crystal, symmetry, case, measured, theory, remark, result
monoclinic GaInSSe, "C2/m, #12", "neutral O in an interstitial position (O_{i}), 24-atom simulation cell", -, HSE06+D3(BJ), -, calculated largest eigenvalue gap in the neighborhood of the Fermi level 1.957 eV; calculated energy separation between the highest filled and lowest empty states 1.957 eV
Cu3Nb2O8, P-1, "B substituting for Cu (site 1 of 2), 1 in 6", "Cu3Nb2O8 (P-1): band gap 2.5 eV (film, 145 nm, 295 K, UV-vis absorption edge)", PBEsol0, not the ground state; doubtful, calculated largest eigenvalue gap in the neighborhood of the Fermi level 1.884 eV
orthorhombic Bi2OSF2, "Pmc21, #26", -, -, RS-DDH, -, calculated largest eigenvalue gap in the neighborhood of the Fermi level 3.588 eV; calculated energy separation between the highest filled and lowest empty states 3.588 eV
rhombohedral CrAgRb2Cl6, "R-3, #148", -, -, DFT-LDA, -, calculated largest eigenvalue gap in the neighborhood of the Fermi level 0.641 eV; calculated energy separation between the highest filled and lowest empty states 0.641 eV